DFT results

Measurements on GeS (orthorhombic (GeS-type, Pnma)) find an ionisation energy of 5.7 eV (photoemission). Within r2SCAN meta-GGA, the (100) surface of orthorhombic GeS (Pnma) is found to have an ionization potential of 5.09 eV.

Within the study of doping limits (r2SCAN, against HSE06's band edges), Cu2SiSe2S (Cmc21, #36) is found to have a p-type doping limit above the valence-band top of -0.51 eV and a n-type doping limit below the conduction-band bottom of 1.04 eV.

Within r2SCAN meta-GGA, CsCuP2S6 (I4/mcm, #140) (ISPIN = 1) is found to have a volume of 33.2 Å³/atom.

A neutral Cu-site vacancy in CuAlGe2P4 (Pc, #7) (under copper-rich conditions) was studied in r2SCAN meta-GGA, where its formation energy equals 1.63 eV.

Cu2AuO3 (P2/m) was studied in r2SCAN meta-GGA, where its volume equals 12.1 Å³/atom.

CdZnPBr (Pna21, #33) was studied in r2SCAN meta-GGA, where its computed least direct gap equals 1.89 eV.

In experiments on In0.5Ga0.5N (alloy, wurtzite, P63mc), the band gap is 1.75 eV (film, 295 K, optical absorption). InGaN2 (Pna21) was studied in DD-RSH-CAM with spin-orbit coupling, where its computed band gap equals 1.93 eV.

V4Os (I4/m, #87) was studied in a learned potential, where its cost of the cheapest exchange of two atoms by a learned potential, in cells that it relaxed and DFT didn't equals 0.35 eV and its height of the lowest other order in the smallest cells, or in any if it lies clearly below the crystal, by a learned potential, in cells that it relaxed and DFT didn't equals -19 meV per atom.

Within r2SCAN meta-GGA, CoNi2 (Immm, #71) is found to have a volume of 10.5 Å³/atom.

Within r2SCAN meta-GGA, the (100) surface of PdSe (P42/m) is found to have a work function of 5.30 eV.

InAlO3 (Pnma, #62) was studied in the study of doping limits (r2SCAN, against HSE06's band edges), where its p-type doping limit above the valence-band top equals 1.13 eV and its n-type doping limit below the conduction-band bottom equals -0.28 eV.

Within DFT (PBEsol), Re2B3 (P-3m1, #164) is found to have a magnetic moment of 0.00 μB/atom.

The (11-20) surface of Cd4Te3Se (P63mc) was studied in r2SCAN meta-GGA, where its surface energy equals 0.25 J/m2.

The (001) surface of Nb15O37 (C2/m) was studied in RPBE (remark: on (001), O next to Nb, H to O), where its barrier to splitting gaseous H2O in RPBE equals 0.56 eV, its barrier to splitting adsorbed H2O in RPBE equals 0.80 eV, its transition-state energy for splitting H2O in RPBE equals 0.56 eV and its energy of H2O's fragments side by side in RPBE equals 0.50 eV.

A (113)-oriented surface of TlDy15O23(O2) (P1, #1) was studied in r2SCAN meta-GGA, where its surface energy equals 1.03 J/m2.

VNiPt (Imm2, #44) was studied in r2SCAN meta-GGA, where its formation energy equals -0.45 eV/atom.

Li31MnO8SeCl15 (Cm, #8) was studied in r2SCAN meta-GGA, where its magnetic moment equals 0.00 μB/atom.

InAlSe3 (Cc, #9) was studied in r2SCAN meta-GGA, where its volume equals 27.4 Å³/atom.

The (012) surface of Ga32As8P23N (I222) was studied in r2SCAN meta-GGA, where its surface energy equals 0.84 J/m2.

Within r2SCANh, Mg15BeSnSi15As24P8 (P1, #1) is found to have an energy above competing phases of 25 meV/atom.

Within HSE06 hybrid DFT, α-LiAlSi2O6 is found to have a computed least direct gap of 7.64 eV.

As2Te2S (R-3m, #166) was studied in HSE06 hybrid DFT, where its computed least direct gap equals 0.96 eV and its computed band gap with spin-orbit coupling equals 0.71 eV.

Within r2SCAN meta-GGA, Zr6RuSb2 (I4/mmm) is found to have a density of 7.22 g/cm³, an energy above competing phases of 197 meV/atom, a cohesive energy of 5.53 eV/atom and a states at Fermi level of 0.47 per eV per atom.

Y4Pd7Pt8 (P4/m, #83) was studied in r2SCAN meta-GGA, where its magnetic moment equals 0.00 μB/atom.

Within GW (G0W0 from r2SCAN), PdPtSe2 (P21/c, #14) (start: r²SCAN) is found to have a computed band gap of 0.83 eV.

3C-BaCrO3 was studied in r2SCAN meta-GGA, where its largest atomic moment equals 1.68 μB, its magnetisation equals 0.00 T, its size of the spin polarisation at Fermi level equals 0.00 % and its lead of parallel spins over the best other order equals -31 meV per magnetic atom.

Within DFT (PBEsol), TaNiB (Cmcm) is found to have a magnetic moment of 0.00 μB/atom.

the Li7GaNb2O10 (1-10) surface (P-1, #2) was studied in r2SCAN meta-GGA, where its surface energy equals 0.94 J/m2.

Within r2SCAN meta-GGA, CuSb(PO4)2 (C2/m, #12) is found to have a formation energy of -1.84 eV/atom.

Within HSE06 with spin-orbit coupling, In2Se3 (R3m, #160) is found to have an excess of the least direct gap over the band gap by HSE06 with spin-orbit coupling of 0.07 eV and a narrowing of HSE06's band gap by spin-orbit coupling of 0.05 eV.

Within r2SCAN meta-GGA, SrAl2C2 (I4/mmm, #139) is found to have a volume of 14.5 Å³/atom.

ordered Na0.5Li0.5La2CoO6 (P-1, #2) was studied in r2SCAN meta-GGA, where its magnetic moment equals 0.20 μB/atom.